Calculated properties

Formula, Symmetry, System, Theory, Remark, Result, measured
ScBH, R-3m, -, r2SCAN meta-GGA, -, ρ_calc 3.34 g/cm^3; E_hull (compound itself excluded from the hull) 56 meV atom⁻¹; atomization energy per atom 4.95 eV/atom; N(EF) 0.28 per eV per atom, -
hexagonal Nd5Sb3, "P6_3/mcm, No. 193", -, r2SCAN+rVV10, 4f moments left out, total magnetic moment per atom 0.0 μB/atom, -
trigonal LaAl2C2, "P-3m1, No. 164", -, "phonons alone in r2SCAN, at 300 K", -, r2SCAN electron mean free path at room temperature 7.0 nm, -
hexagonal Ti4AlGeN2, "P-6m2, No. 187", -, r2SCAN meta-GGA, -, total magnetic moment per atom 0.0 μB/atom, -
orthorhombic Pd3Be, "Pnma, No. 62", -, r2SCAN meta-GGA, -, vF 4.80 10⁵ m/s, -
rhombohedral BaSi(BO3)2, "R-3, No. 148", -, HSE06 hybrid DFT, -, theoretical minimum direct energy gap 6.74 eV; ρ_calc 4.26 g/cm^3; E_hull (compound itself excluded from the hull) 112 meV atom⁻¹, -
hexagonal aluminum iodate (Al(IO3)3), "P6_3, No. 173", -, r2SCAN meta-GGA, -, theoretical minimum direct energy gap 4.08 eV, -
chalcopyrite silver gallium telluride, -, -, r2SCAN meta-GGA, -, cell volume per atom 31 Å³ per atom, volume 29.51 Å³/atom (diffraction)
orthorhombic InGa2P4H3, "Cmc2_1, No. 36", -, HSE06 hybrid DFT, -, cell volume per atom 19 Å³ per atom, -
rhombohedral Rb4CdP2, "R-3m, No. 166", temperature: 300, r2SCAN+rVV10, -, "four-phonon scattering rate of heat-carrying phonons normalized to their total rate at room temperature (Boltzmann equation, r2SCAN functional) 13 %; r2SCAN BTE mean free path Λ50 at 50% thermal conductivity accumulation at room temperature 15.6 nm", -
Pd2AlSi, Fm-3m, "wavelength: 633, thickness: 10", GGA-PBEsol, -, "chroma C* 5; solar absorptance of a flat surface 35 %; visible light transmission (VLT) at 10 nm film thickness 31 %; hyperbolic bandwidth 0.00 eV; polarization-dependent reflectance difference (633 nm) 0 points; volume-normalized absorption cross-section of a small spherical particle in water, averaged over λ = 400–700 nm 21.8 μm² per μm³", -
PdAuAl, P4/mmm, -, r2SCAN meta-GGA, -, formation energy -0.5 eV/atom, -
LuAg2ScO4, P2/m, -, r2SCAN meta-GGA, -, εs 12, -
2H-TaSe2, P63/mmc, -, "r2SCAN, for the best-conducting or the mean polarisation", -, lowest plasmon energy (best-conducting or mean polarization) 1.03 eV, -
double perovskite La2MgZrO6, -, -, GGA-PBEsol, -, εs 33, -
cubic ScRh2Tl, "Fm-3m, No. 225", -, "phonons alone in r2SCAN, at 300 K", -, r2SCAN electron mean free path at room temperature 29.8 nm, -
rhombohedral K2CaGe2Te2O12, "R-3, No. 148", -, HSE06+D3, -, formation energy -1.8 eV/atom, -
cubic Li3CuCl4, "Pm-3m, No. 221", -, r2SCAN+rVV10, -, hole effective mass in the heaviest direction 1.04 m_0; splitting between the top two valence bands at the VBM 0.00 eV; minimum energy separation to the next conduction band for states near the CBM 2.93 eV; minimum energy spacing between the highest and second-highest valence bands near the band edge 0.00 eV; energy separation between the CBM and the opposite-spin conduction band edge 0.00 eV; energy separation between the VBM and the opposite-spin valence band edge 0.00 eV, -
ScZr3Ni2, Fmm2, -, r2SCAN meta-GGA, -, "volume-normalized absorption cross-section of a small spherical particle in water, averaged over λ = 700–1350 nm 3.8 μm² per μm³; volume-normalized absorption cross-section of a small spherical particle in water, averaged over λ = 400–700 nm 15.7 μm² per μm³", -
half-Heusler ZrRhSb, -, -, r2SCAN+rVV10, -, cell volume per atom 21 Å³ per atom, -
hexagonal Pt2TlSb, "P-6m2, No. 187", -, r2SCAN meta-GGA, -, "minimum eigenvalue of the electron-phonon resistivity tensor ρe-ph at room temperature 9.14 μΩ cm; maximum-to-minimum directional resistivity ratio 2.93; phonon-limited resistivity at 77 K from the Ziman formula (r2SCAN) 2.49 μΩ cm; r2SCAN relative temperature coefficient of the electron-phonon resistivity, d(ln ρ)/dT, at room temperature 0.343 % per K; Drude relaxation time at room temperature (r2SCAN) 9.2 fs; r2SCAN plasma frequency 6.73 eV", -
cubic RhCuBe2, "Fm-3m, No. 225", -, GGA-PBEsol, -, ωln 24.1 meV; twice the first moment of the Eliashberg function α²F(ω) 383 meV², -
delafossite CuGaO2, R-3m, "gap: HSE06, wavelength: 589, thickness: 500", "r2SCAN with independent particles and HSE06's gap, at long wavelengths", -, long-wavelength refractive index (IPA) 2.13; static birefringence Δn (IPA) 0.223, -
trigonal Tm2ZnGa3, "P3m1, No. 156", -, r2SCAN meta-GGA, -, cell volume per atom 19 Å³ per atom, -